DFT results

According to Stillinger-Weber (force field), Cd6ZnS7 (R3m) has a cell volume per atom of 24.0 Å³/atom. At the GAM level, ZnPbP2 (I-42d) shows a lowest zone-center optical phonon frequency (negative if imaginary) of 68.11 1/cm. According to M05, CdAlPSe (R3m) has a calculated direct band gap of 3.334 eV. According to LDA, In3As2Sb (Cmc21) (remark: doubtful: it includes the strain energy of another functional's geometry) has an E_form of -0.15 eV/atom. According to PBEsol+SOC, ordered Ti0.25Hf0.25Zr0.5 (P4/mmm) (with the lattice vectors of ScHfZr2) has a calculated energy gap of 0.00 eV. At the r2SCAN level, BaCuPF (P4/nmm) shows a mass density of 5.384 g/cc, an average nearest-neighbor distance of 2.490 Å, a lattice parameter a of 4.136 Å, a c-axis lattice parameter of 9.046 Å and a Cu-site bond length averaged over the 4 nearest neighbours of 2.360 Å. At the r2SCAN level, wurtzite ZnTe (P63mc) (under biaxial strain of +1.5% in the (10-10) plane) shows a calculated energy gap of 1.62 eV. In experiments on ZnTe (P63mc), the band gap is 2.3 eV (nanostructure, micro-photoluminescence of single nanowires at room temperature). According to r2SCAN, Li2BeSiSe4 (I-4) has a lattice parameter a of 5.798 Å, a c-axis lattice parameter of 10.02 Å, a mass density of 3.617 g/cc and an average nearest-neighbor distance of 2.327 Å.